First-principles data

* tetragonal Cu2ZnO4 [I41/amd, tetragonal]: CHGNet 0.3.0 (machine-learned potential) mean atomic volume 11.4 A^3/atom
* Mo4S3O5, sheet: DFT (PBEsol) lowest zone-center optical phonon frequency (negative if imaginary) 189.2 cm-1
* orthorhombic Ru3Mo2NiCu2 [C222, orthorhombic]: PET-OMat-S (machine-learned potential) mean atomic volume 13.4 A^3/atom
* AlLi [P-6m2], on the lattice of AlZn: PBE+D3 calculated E_gap 0.00 eV; vs experiment: unstrained AlLi (NaTl type, Fd-3m): band gap 0 eV (metallic, no gap)
* tetragonal LiAsZr2O6 [P4/mmm, tetragonal]: DFT (PBE) calculated smallest valence-to-conduction band gap at the same k-point 1.067 eV
* hexagonal MoSeTe [P-6m2, hexagonal], -3% biaxial (0001) strain at constant perpendicular cell length: r2SCAN meta-GGA calculated E_gap 0.43 eV
* 2H-WSe2 [P63/mmc, hexagonal], uniaxial ε_[0001] = -3.6%, ε⊥ = 0: PBE+D3(BJ) static dielectric constant 14.2; vs experiment: unstrained WSe2 (P63/mmc): static permittivity 9 (along c)
* tetragonal FePtNi6 [P4/mmm, tetragonal], uniaxial strain ∥ [001]: -1.5%: EAM (force field) elastic strain energy 0.640 meV per atom, uniaxial tensile stress (negative in compression) -1.172 GPa
* monoclinic K2S2O4ClF [Pm, monoclinic]: DFT-LDA calculated E_gap 1.73 eV
* monoclinic Ga3Al3NAs5 [Pm, monoclinic], uniaxial strain ∥ [001]: -1.2%: DFT (PBEsol) mean atomic volume 20.2 A^3/atom
* rhombohedral Sb, -2% (0001) biaxial strain: SevenNet-0 (machine-learned potential) mean atomic volume 31.5 A^3/atom; vs experiment: unstrained Sb (R-3m): volume 30.21 Å³/atom (299 K, diffraction)
* NaLaTi2O6 [P4/mmm]: DFT (PBEsol) Hill-averaged shear modulus GH 99.21 GPa, Young's modulus (Voigt–Reuss–Hill average) 253.9 GPa, c11 348.3 GPa, c12 91.72 GPa, c13 127.2 GPa
* monoclinic Na2LaYO4 [C2/m, monoclinic], uniaxial ε_[100] = -3%, ε⊥ = 0: DFT (PBEsol) directionally averaged hole effective mass (harmonic mean) 1.422 m_e, elastic strain energy 4.221 meV per atom, uniaxial tensile stress (negative in compression) -3.091 GPa
* half-Heusler HfCoBi [F-43m]: mBJ CBM effective mass 1.39 m_e
* rhombohedral Ge2BiSbSe5 [R3m, rhombohedral]: r2SCAN meta-GGA (remark: doubtful: it includes the strain energy of another functional's geometry) formation energy per atom -0.23 eV/atom
* cubic LiPdGa2 [Fm-3m, cubic]: r2SCAN meta-GGA (remark: without LO-TO splitting) ω_max(Γ) 354 cm-1
* NbMo3S6Se2 [Pm]: vdW-DF-cx (remark: doubtful) average DOS within approximately ±0.4 eV of the Fermi level 0.257 states/eV per atom
* rocksalt InN [Fm-3m, cubic]: MACE-MPA-0 (machine-learned potential) bulk modulus B0 171 GPa; vs experiment: bulk modulus 170 GPa
* tetragonal Cu2ZnSnS4 [I-42m, tetragonal], uniaxial strain ∥ [001]: +1.6%: MACE-MPA-0+D3(BJ) (machine-learned potential) mean atomic volume 19.7 A^3/atom; vs experiment: unstrained Cu2ZnSnS4 (I-4): volume 20.02 Å³/atom (293 K, diffraction)
* cubic SnPb [Fm-3m, cubic]: LAK (remark: doubtful) average Fermi velocity 13.76 10⁵ m/s
* L10 TiGa, -2.4% (001) biaxial strain: DFT (PBEsol) a-axis lattice constant 2.713 Å, c 3.996 Å, crystallographic density Dx 6.639 g cm⁻³, mean nearest-neighbour (NN) spacing 2.713 Å, minimum first-shell distance around Ga 2.713 Å, longest Ga–neighbour distance in the first coordination sphere 2.770 Å
* tetragonal Li2PbTa2O7 [I4/mmm, tetragonal]: TPSS calculated smallest valence-to-conduction band gap at the same k-point 2.925 eV
* InGaAlP3 [Imm2]: DFT (PBEsol) formation energy per atom -0.38 eV/atom
* BaB2S4 [Cc], +2.4% biaxial strain in the (100) plane, other dimensions held: DFT (PBEsol) mean nearest-neighbour (NN) spacing 2.042 Å, minimum first-shell distance around Ba 3.224 Å, longest Ba–neighbour distance in the first coordination sphere 3.453 Å
* tetragonal MnFeCo6 [P4/mmm, tetragonal]: DFT (PBE) (remark: doubtful) c 7.059 Å
* tetragonal CaMnSe2 [I41/amd, tetragonal]: r2SCAN meta-GGA (remark: doubtful: it includes the strain energy of another functional's geometry) formation energy per atom -1.59 eV/atom
* tetragonal Fe2Ni [I4/mmm, tetragonal], under 3 GPa: DFT (PBE) relative change in volume ΔV/V0 -1.755 %
* PbCaHf2O6 [P4/mmm]: DFT (PBEsol) mean atomic volume 13.7 A^3/atom
* SnGe3Se2S2 [Pm]: DFT (PBEsol) directionally averaged hole effective mass (harmonic mean) 0.390 m_e
* tetragonal Ti5C2N3 [I4/mmm, tetragonal]: revTPSS average DOS within approximately ±0.2 eV of the Fermi level 0.347 states/eV per atom
* trigonal Al2NP [P3m1, trigonal], +2.4% (10-10) biaxial strain: SCAN elastic strain energy 12.50 meV per atom, mean in-plane stress σ∥ (positive = tensile) 5.986 GPa
* cubic Ta3SiC4 [P-43m, cubic], uniaxial strain ∥ [001]: +2%: CHGNet 0.3.0 (machine-learned potential) mean atomic volume 13.3 A^3/atom